[rVV10] trigonal V4Te7Se in P3m1 (remark: doubtful: the cells may differ in a second way, such as a distortion that only some of them made, so their differences needn't come from the stated change): electronic DOS in a window of about ±0.4 eV centered on the Fermi energy = 0.728 states/eV per atom, highest Γ-point phonon frequency of the simulation cell = 282.2 cm⁻¹
[r²SCAN+SOC] cubic V4GeSn3 in P-43m (remark: not the ground state): net magnetic moment μ = 1.44 μ_B/atom
[HSE] monoclinic NiMo in P2_1/m (remark: doubtful): mean magnitude of the group velocity on the Fermi surface = 4.250 10⁵ m/s
[PET-OMAD-S (machine-learned potential)] RbKNaSb in P63mc: arithmetic mean of the Voigt and Reuss shear moduli = 8.63 GPa, Young's modulus (Voigt–Reuss–Hill average) = 21.40 GPa, single-crystal elastic constant C11 = 28.79 GPa, single-crystal elastic constant C12 = 8.83 GPa, single-crystal elastic constant C13 = 6.81 GPa, single-crystal elastic constant C33 = 22.14 GPa
[GGA-PBEsol] Ni2In-type CoMnGe, +3% uniaxial strain along [11-20], other dimensions held (remark: without LO-TO splitting): top zone-centre optical mode = 283 cm⁻¹
[EV93] tetragonal In2TeS4 in I4/m: ε_∞ (isotropic average) = 6.655, polarization-averaged long-wavelength refractive index = 2.580
[GGA-PBEsol] monoclinic Cd3BeS2Te2 in Cm (remark: doubtful): static dielectric constant ε_0 = 14.1
[r²SCAN+rVV10] orthorhombic CoB in Pnma, -1.6% biaxial strain in the (001) plane: theoretical energy gap = 0.00 eV; vs measured: unstrained CoB (Pnma): band gap = 0 eV (a metal, no gap)
[HSE] cubic SnMoNb6 in Pm-3: lowest optical phonon frequency at Γ (imaginary shown as negative) = 116.3 cm⁻¹
[GGA-PBEsol] HfZrCS in P-6m2 (remark: without LO-TO splitting): top zone-centre optical mode = 603 cm⁻¹
[r²SCAN] CaHg2Zn2Te5 in R3m: V/N = 34.0 Å^3/atom
[MS0] tetragonal Sn2Zr3Sc in P-4m2: V/N = 22.8 Å^3/atom
[BEEF-vdW] trigonal Hg2Cd3MgS6 in P3m1, +0.8% uniaxial strain along [11-20]: strain energy = 0.192 meV/atom, tension-positive uniaxial stress = 0.347 GPa
[r²SCAN+SOC] ScAg4 in I4/m: electronic DOS in a window of about ±0.4 eV centered on the Fermi energy = 0.332 states/eV per atom
[BEEF-vdW] tetragonal ZnCaAsN in P4/nmm, on the lattice of CaNiAsN: electronic DOS in a window of about ±0.2 eV centered on the Fermi energy = 0.215 states/eV per atom
[PBEsol0] tetragonal TaNaLi2S4 in P-42m, +4.5% biaxial strain in the (001) plane, other dimensions held: theoretical energy gap = 4.88 eV
[DD-PBE0+SOC] monoclinic Sc2B2O4SeS in Cm, on the lattice of Y2B2O4SeS: theoretical energy gap = 3.53 eV
[SevenNet-l3i5 (machine-learned potential)] rhombohedral Na3Rb2CsAs2 in R-3m: V/N = 39.6 Å^3/atom
[r²SCAN] Zr4Te3Se in C2: calculated density = 7.355 g/cm^3, mean nearest-neighbor separation = 2.851 Å, a-axis lattice constant = 5.341 Å, lattice parameter b = 13.10 Å, lattice parameter c = 5.338 Å, interaxial angle β in the conventional cell = 90.18 °
[revTPSS] PbGe2SSeTe in I4mm: E_f = -0.28 eV/atom
[MACE-MPA-0 (machine-learned potential)] tetragonal MoV in P4/nmm: arithmetic mean of the Voigt and Reuss shear moduli = 70.31 GPa, Young's modulus (Voigt–Reuss–Hill average) = 193.3 GPa, single-crystal elastic constant C11 = 436.2 GPa, single-crystal elastic constant C12 = 161.7 GPa, single-crystal elastic constant C13 = 170.7 GPa, single-crystal elastic constant C33 = 438.3 GPa
[rigid-ion Morse (force field)] CaGe4O9 in C2, -0.5% biaxial strain in the (010) plane: strain energy = 0.443 meV/atom, mean in-plane stress σ_∥ (positive = tensile) = -1.095 GPa
[HSE] In3Al2AsSb4 in R3m, at 0.5 GPa: theoretical energy gap = 0.34 eV
[GGA-PBEsol] tetragonal In2ZnLa3 in P4/mmm, +0.75% biaxial strain in the (001) plane (remark: without LO-TO splitting): top zone-centre optical mode = 117 cm⁻¹
[SevenNet-l3i5 (machine-learned potential)] hexagonal Ni3W in P6_3/mmc: V/N = 11.9 Å^3/atom
[rev-vdW-DF2] tetradymite-type Bi2Se2Te (remark: without LO-TO splitting): top zone-centre optical mode = 163 cm⁻¹; vs measured: highest zone-centre phonon = 159 cm⁻¹ (rhombohedral tetradymite-type, 300 K, polarised micro-Raman)
[MS0] orthorhombic AgYTe2 in Pmm2: V/N = 28.8 Å^3/atom
[CHGNet 0.3.0+D3(BJ) (machine-learned potential)] δ-GaSe, -2% uniaxial strain along [11-20] (remark: without LO-TO splitting): top zone-centre optical mode = 213 cm⁻¹; vs measured: unstrained GaSe (P-6m2): highest zone-centre phonon = 306 cm⁻¹ (Raman)
[GGA-PBEsol] tetragonal GaAg2BTe4 in I-4 (remark: doubtful): static dielectric constant ε_0 = 14.0
[HSE] rhombohedral WSc6O12 in R-3: theoretical minimum direct band gap = 4.828 eV
[PET-MAD-S 1.6 (machine-learned potential)] cubic ZnCdCs2F6 in Fm-3m: arithmetic mean of the Voigt and Reuss shear moduli = 30.75 GPa, Young's modulus (Voigt–Reuss–Hill average) = 80.33 GPa, single-crystal elastic constant C11 = 105.9 GPa, single-crystal elastic constant C12 = 50.57 GPa, single-crystal elastic constant C44 = 33.00 GPa, highest Γ-point phonon frequency of the simulation cell = 454.6 cm⁻¹
[PBEsol+D3] monoclinic Al2InAs2Sb in Pm: V/N = 25.9 Å^3/atom